PBEsol predicts that NiSi2 (space group Fm-3m) (-2% uniaxial strain along [110]) has a mean atomic volume of 13.0 A^3/atom. Measurements on unstrained NiSi2 (Fm-3m) find a volume of 13.17 Å³/atom (diffraction).
PBEsol predicts that TiSiO4 (space group P63mc) has a mean atomic volume of 20.6 A^3/atom.
PET-OMAD-S (machine-learned potential) predicts that Ru3O (space group P-31c) has a mean atomic volume of 12.1 A^3/atom.
PBE predicts that CsCl-type ZrCu ((001) plane strained biaxially by -1.5%) has a mean atomic volume of 17.4 A^3/atom.
PET-MAD-S 1.6 (machine-learned potential) gives cubic WS$_3$ (space group Pm$\bar{3}$m) a mean atomic volume of 25.3 A^3/atom.
PBE gives monoclinic Fe$_2$CoCu (space group P2/m) ((001) plane strained biaxially by +2.4%) a mean atomic volume of 12.0 A^3/atom.
LDA predicts that tetragonal PbSnO$_2$ (space group P4mm) ((001) plane strained biaxially by +3.6%) has a mean atomic volume of 18.0 A^3/atom.
PBE predicts that HfZrSe4 (space group Pc) has a mean atomic volume of 23.3 A^3/atom.
PBE predicts that body-centered cubic Ru has a mean atomic volume of 14.2 A^3/atom. In the lab, Ru (P63/mmc) shows a volume of 13.55 Å³/atom (diffraction).
PBE gives orthorhombic SrNi$_2$P$_2$ (space group Immm) a mean atomic volume of 16.5 A^3/atom.
r2SCAN predicts that hexagonal ordered Sn$_{0.5}$Ge$_{0.5}$ (space group P6$_3$mc) (under uniaxial strain of -1.6% in the [11$\bar{2}$0] direction) has a mean atomic volume of 28.5 A^3/atom.
PBEsol predicts that orthorhombic SiC (space group Pmm2) ((100) plane strained biaxially by +1.5%) has a mean atomic volume of 10.8 A^3/atom. As measured, unstrained SiC (R3m) has a volume of 10.33 Å³/atom (diffraction).